Q: What does DFT (PBE) give for Ga-II (I-43d, No. 220) (+1% biaxial strain in (111), no Poisson relaxation)?
A: The calculated band gap is 0.00 eV.
In the lab, unstrained Ga (Cmce) shows a band gap of 0 eV (a metal, no gap).

Task: estimate the SevenNet-l3i5 (machine-learned potential) result for ordered Mo<sub>0.5</sub>W<sub>0.5</sub>N (P3m1, No. 156).
Answer: bulk modulus 350 GPa